First-principles data

Compound & Symmetry & System & expt. & Functional & Remark & Result \\
\hline
Mo$_{2}$Nb & Cmcm & - & - & PET-OMAD-S (machine-learned potential) & - & shear modulus (Hill average) 78.88 GPa; Young's modulus (Hill average) 211.7 GPa; Poisson's ratio (Hill average) 0.342; longitudinal speed of sound in a polycrystal 5.767 km/s; transverse speed of sound in a polycrystal 2.828 km/s; elastic Debye temperature 375.4 K \\
Al$_{2}$Co$_{3}$W & P4/mmm & -1.5% biaxial strain in the (001) plane & - & EAM (force field) & doubtful: it relaxed to a cell whose proportions differ from the given one's by over 8% & energy relative to the unstrained cell 0.924 meV/atom; mean in-plane stress, positive in tension -0.731 GPa \\
Ta3V3Se4 & Amm2 & - & - & HISS & - & density of states within about 0.4 eV of the Fermi level 0.539 states/eV per atom \\
NiBaPF & P4/nmm & -0.8% biaxial strain in the (001) plane & - & HISS & - & calculated band gap 0.0 eV \\
Ga$_{5}$InP$_{3}$As$_{3}$ & P3m1 & on the lattice of InGa5P3Sb3 & - & MACE-MPA-0 (machine-learned potential) & - & lowest optical phonon at the zone centre (negative if imaginary) 34.98 cm⁻¹ \\
A15 Nb3Pt & Pm-3n & - & - & DFT-HSE06 & - & energy of formation -0.5 eV per atom \\
Ga6P2As3Sb & P3m1 & - & - & optB86b-vdW & - & energy of formation -0.3 eV per atom \\
Nb$_{8}$TiHf & Cmmm & +4.5% biaxial strain in the (010) plane & - & PET-MAD-S 1.6 (machine-learned potential) & without LO-TO splitting & top optical phonon 217 cm⁻¹ \\
PtSrO$_{3}$ & Imma & -2% biaxial strain in the (100) plane & - & DFT-PBEsol & - & lowest optical phonon at the zone centre (negative if imaginary) -74.00 cm⁻¹ \\
LiNaTe & P$\bar{6}$2m & - & LiNaTe (Pnma): volume = 25.07 Å³/atom (diffraction) & DFT-PBEsol & - & volume 24 Å³ per atom \\
Zr3Pt3Ge2C & I-4m2 & - & - & DFT-r2SCAN & - & hole mass (harmonic mean over directions) 0.286 m_e \\
Zn$_{8}$SeTe$_{7}$ & P$\bar{4}$2m & - & - & DFT-HSE06 & - & calculated smallest direct gap 2.245 eV \\
AgIr$_{2}$Ca$_{2}$ & Immm & - & - & MACE-MPA-0 (machine-learned potential) & - & highest zone-centre vibration of the computed cell 200.8 cm⁻¹ \\
InSb & Cmcm & +1.2% biaxial strain in the (010) plane & unstrained InSb (F-43m): volume = 33.98 Å³/atom (diffraction) & r2SCAN-L & - & volume 30 Å³ per atom \\
HgAu$_{2}$SiTe$_{4}$ & I$\bar{4}$2m & - & - & DFT-PBEsol & - & lowest optical phonon at the zone centre (negative if imaginary) 16.02 cm⁻¹ \\
HgMgS$_{2}$ & I$\bar{4}$2d & - & - & DFT-r2SCAN & - & volume 24 Å³ per atom \\